Formula	Symmetry	System	observed	Method	Remark	Result
vanadyl molybdate	#85	-	ordered moment = 0.41 μB (for V, 2 K, neutron powder diffraction)	BEEF-vdW	doubtful	largest spin moment on one atom 0.907 μB
Sr₂NiGe₂	#12	(010) face, 6.4 Å slab	-	PBEsol	-	work function 3.3 eV
Zr₂PdNi₃Al₂	#156	substitutional Ge impurity at the Al site (Ge_Al) (next to 3 Ni and 3 Pd), 1 of 8 replaced	-	HSE06	doubtful: it includes the strain energy of another functional's geometry	substitution energy 0.0 eV
AsP	#166	atomically thin sheet, layer count 1	bulk AsP (alloy, Cmce): band gap = 0.23 eV (FTIR absorption)	rVV10	-	calculated smallest direct gap 2.117 eV
Ti₂Al₅	#139	neutral Ti vacancy (V_Ti), supercell size: 35 atoms	-	PBEsol	-	density of states within about 0.4 eV of the Fermi level 0.661 states/eV per atom
Zr₂AlSi₂	#15	-	-	PET-OMAD-S (machine-learned potential)	-	shear modulus (Hill average) 71.26 GPa; Young's modulus (Hill average) 179.4 GPa; Poisson's ratio (Hill average) 0.259; longitudinal speed of sound in a polycrystal 6.434 km/s; transverse speed of sound in a polycrystal 3.671 km/s; elastic Debye temperature 475.4 K
Ba₃MgTaNbO₉	#156	neutral Nb self-interstitial (Nbᵢ), supercell size: 30 atoms	-	r2SCAN+D3(BJ)	-	net spin moment of the cell 3 μB; largest spin moment on one atom 1.271 μB
ZrNbVN	#99	-	-	MS-PBEl	-	density of states within about 0.4 eV of the Fermi level 0.806 states/eV per atom
FeCo₂Ni₂	#166	-	-	PET-OMat-S (machine-learned potential)	-	volume 11 Å³ per atom
SrS2O6	R3	sheet, 3 layers	-	r²SCAN	-	electron affinity 2.0 eV
CaSb₂O₄	#12	neutral O vacancy (V_O) (site 4 of 4), 28-atom host supercell, chemical potentials taken from the elemental phases	-	r²SCAN	doubtful: it includes the strain energy of another functional's geometry	defect formation energy 4.0 eV
Ag2CdGeSeTe3	Cm	-	-	HSE06	-	calculated band gap 0.6 eV